{"compound": "Bi3SbTe6", "system": "sheet", "method": "hybrid DFT (HSE06)", "computed lowest direct bandgap [eV]": 1.548}
{"compound": "monoclinic AgMnP2O7", "space_group": "P21", "method": "PBE+U", "maximum spin magnetic moment on a single atom [μ_B]": 3.950}
{"compound": "monoclinic AlTaO4", "space_group": "C2/m", "system": "uniaxial strain ∥ [010]: -1.5%", "method": "DFT (r2SCAN)", "remark": "doubtful", "electron effective mass m* [m0]": 1.29}
{"compound": "rhombohedral Pb2NCl", "space_group": "R-3m", "system": "pressurized to 3 GPa", "method": "DFT-PBEsol", "electronic density of states near the Fermi level (within about 0.2 eV) [states/eV per atom]": 0.131}
{"compound": "monoclinic Li5GeP3", "space_group": "C2/c", "method": "DFT-PBE", "⟨d⟩ from the Ge site to its 4 NNs [Å]": 2.453}
{"compound": "monoclinic YNbO4", "space_group": "P21/c", "system": "uniaxial strain ∥ [001]: +1.2%", "method": "DFT-PBE", "d_max from Nb to its first coordination shell [Å]": 2.072, "mean strain normal to the load axis [%]": -0.397}
{"compound": "rhombohedral MnZrO3", "space_group": "R-3", "system": "in the MnTiO3 lattice", "method": "DFT-PBE", "mean NN distance [Å]": 1.995, "⟨d⟩ from the Zr site to its 6 NNs [Å]": 2.077}
{"compound": "orthorhombic Fe4Co2PtNi", "space_group": "Amm2", "system": "uniaxial strain ∥ [100]: -2.4%", "method": "DFT-PBE", "magnetic moment per atom [μB per atom]": 1.90}
{"compound": "rhombohedral ScAlO3", "space_group": "R-3", "method": "DFT (LDA)", "E_form [eV/atom]": -3.67}
{"compound": "alpha-Bi2SeO5", "space_group": "Aem2", "system": "-4.5% biaxial strain in the (100) plane", "method": "rev-vdW-DF2", "atomic volume [A^3/atom]": 15.3, "expt.": "unstrained Bi2SeO5 (Aem2): volume = 15.91 Å³/atom (293 K, diffraction)"}
{"compound": "monoclinic InGa2AlSb2As2", "space_group": "Cm", "method": "DFT-PBE", "min. Sb–1NN distance [Å]": 2.660, "d_max from Sb to its first coordination shell [Å]": 2.830}
{"compound": "tetragonal CaCdO2", "space_group": "P4/mmm", "method": "vdW-DF-cx", "remark": "without LO-TO splitting", "highest-frequency Γ mode without LO–TO splitting [cm^-1]": 602}
{"compound": "PdNi3Al4", "space_group": "P4/mmm", "method": "vdW-DF-C09", "computed band-gap energy [eV]": 0.00}
{"compound": "monoclinic TiSnS2Se2", "space_group": "Cm", "method": "SCAN", "remark": "doubtful: it includes the strain energy of another functional's geometry", "E_form [eV/atom]": -0.83}
{"compound": "tetragonal BaCaTi2O6", "space_group": "P4/mmm", "system": "ε_biax = +3% in the (110) plane", "method": "MACE-MPA-0 (machine-learned potential)", "energy relative to the unstrained structure [meV per atom]": 23.12, "mean in-plane stress (negative in compression) [GPa]": 9.402}
{"compound": "half-Heusler HfNiSi", "method": "PET-OMat-S+D3(BJ) (machine-learned potential)", "atomic volume [A^3/atom]": 15.6}
{"compound": "monoclinic ordered MoS0.25Te1.75", "space_group": "Cm", "method": "rev-vdW-DF2", "E_form [eV/atom]": -0.33}
{"compound": "orthorhombic Ni3AgCu2Bi2", "space_group": "Pmm2", "system": "uniaxial strain ∥ [010]: -1.6%", "method": "DFT-PBE", "a-axis length [Å]": 4.247, "cell parameter along the b axis [Å]": 5.861, "c-axis length [Å]": 5.226, "mass density [g/cm3]": 10.58, "mean NN distance [Å]": 2.624, "min. Cu–1NN distance [Å]": 2.515}
{"compound": "orthorhombic Ti3SiO8", "space_group": "Cmmm", "method": "DFT-PBEsol", "a-axis length [Å]": 6.340, "cell parameter along the b axis [Å]": 6.361, "c-axis length [Å]": 5.778, "mass density [g/cm3]": 4.272, "mean NN distance [Å]": 1.858, "min. O–1NN distance [Å]": 1.788}
{"compound": "orthorhombic HfNiAu3", "space_group": "Pnma", "method": "DFT-PBE", "maximum spin magnetic moment on a single atom [μ_B]": 0.000}
{"compound": "Sc3AlN4", "space_group": "Pmmm", "system": "+1.5% biaxial strain in the (100) plane, other dimensions held", "method": "MACE-MPA-0 (machine-learned potential)", "energy relative to the unstrained structure [meV per atom]": 7.859, "mean in-plane stress (negative in compression) [GPa]": 7.479}
{"compound": "Cd2SeTe", "space_group": "R3m", "system": "-1.2% biaxial strain in the (0001) plane", "method": "SevenNet-0 (machine-learned potential)", "energy relative to the unstrained structure [meV per atom]": 1.403, "mean in-plane stress (negative in compression) [GPa]": -0.580}
{"compound": "tetragonal PdNiGeSi", "space_group": "P4mm", "system": "ε_biax = -0.8% in the (100) plane", "method": "DFT-PBE", "atomic volume [A^3/atom]": 14.1}
{"compound": "orthorhombic TiHf2TaSi4", "space_group": "Pmmm", "method": "RPBE", "remark": "doubtful: it includes the strain energy of another functional's geometry", "E_form [eV/atom]": -0.35}